Computed values

NbTaLi₂O₆ (R3, #146) by DFT (PBEsol) => unit cell dimension a 5.138 Å, c 13.79 Å, ρ_calc 6.062 g/cm^3, mean nearest-neighbour distance 1.932 Å
SnGe3O8 (C2/m) by DFT (PBE) => atomic volume 10.4 Å³/atom
Ru₂CeSi₂ (I4/mmm, #139), uniaxially strained by -1% along [100] by DFT (PBEsol) => total magnetic moment per atom 0.05 μ_B/atom
ZrAl₂MgO₆ (P4/mmm, #123) by MACE-MPA-0 (machine-learned potential) => elastic stiffness coefficient c44 113.5 GPa
Ag2In (Cm), +2.4% biaxial strain in the (001) plane by DFT (r2SCAN) => unit cell dimension a 14.81 Å, lattice constant b 3.228 Å, c 4.922 Å, ρ_calc 9.386 g/cm^3, mean nearest-neighbour distance 2.927 Å, min. In–1NN distance 2.901 Å
cristobalite-type AlPO₄ (I4̄, #82) by PBE0@PBE => theoretical VBM–CBM gap 8.24 eV [measured: AlPO4 (phase not stated): optical gap = 8.1 eV]
BiSbSe₃ (Pnma, #62) by PET-OMat-S+D3(BJ) (machine-learned potential) => atomic volume 26.8 Å³/atom
NbTaSb₂ (Pc, #7) by PET-OMAD-S (machine-learned potential) => bulk modulus B 140 GPa
H2CoO2 (P-3m1), -1.5% biaxial strain in the (0001) plane by r²SCAN+rVV10 => spin polarization near EF -100 %, largest on-site spin moment 2.703 μ_B, strain energy 1.701 meV per atom, average in-plane stress (tensile positive) -2.606 GPa
VLi₂OF₃ (P4₁, #76) by PBE+U => largest on-site spin moment 1.930 μ_B
Ru₃LaSi₂ (P6/mmm, #191) by RPBE (remark: doubtful: it includes the strain energy of another functional's geometry) => heat of formation -0.60 eV per atom
Sn₂S₃Se (Pmc2₁, #26) by DFT (PBEsol) => theoretical VBM–CBM gap 0.62 eV
Sc3Ga5BAl3N12 (P31m), -3% biaxial strain in the (10-10) plane by PBE0 => theoretical smallest valence-to-conduction band gap at the same k-point 4.182 eV
Bi₂SbTe₃ (P3m1, #156) by RPBE+D3 (remark: doubtful: it includes the strain energy of another functional's geometry) => heat of formation -0.16 eV per atom
CuAl₂ (P4/mmm, #123) by PET-OMat-S (machine-learned potential) => atomic volume 16.3 Å³/atom [measured: CuAl2 (I4/mcm): volume = 14.96 Å³/atom (diffraction)]
KLaNBr (R3m) by PET-OMat-S+D3(BJ) (machine-learned potential) => elastic stiffness coefficient c44 18.39 GPa, polycrystalline Poisson's ratio ν (Hill average) 0.300, aggregate compressional wave velocity VP 4.009 km s⁻¹, shear sound speed (polycrystalline) 2.144 km s⁻¹, Debye temperature (elastic) 244.1 K
Ge₂Sb₂STe₄ (R3m, #160) by r²SCAN+rVV10 => theoretical smallest valence-to-conduction band gap at the same k-point 0.534 eV
Rb₆SbPTe₈ (Amm2, #38) by DFT (r2SCAN) => atomic volume 43.2 Å³/atom
Ta₂SnBa₃O₉ (P6₃/mmc, #194) by DFT (PBEsol) => heat of formation -2.79 eV per atom
ZnGeO₂ (C2/m, #12), at a pressure of 4.5 GPa by HSE06@PBE => theoretical VBM–CBM gap 2.54 eV
Ni₃VSi₈ (Cmmm, #65) by DFT (PBEsol) => ρ_calc 4.636 g/cm^3, mean nearest-neighbour distance 2.337 Å, unit cell dimension a 7.758 Å, lattice constant b 11.29 Å, c 3.694 Å, average V-site bond length (8 nearest neighbors) 2.411 Å
NbTaTi₂O₈ (C2/m, #12) by DFT (PBE) => theoretical VBM–CBM gap 0.00 eV
TaO2F (P42/mmc), -1.6% biaxial strain in the (100) plane by PET-MAD-S 1.6 (machine-learned potential) => atomic volume 14.5 Å³/atom
K₂SeBr₆ (Fm3̄m, #225), uniaxially strained by -2% along [111] by HSE06@PBE => theoretical smallest valence-to-conduction band gap at the same k-point 2.656 eV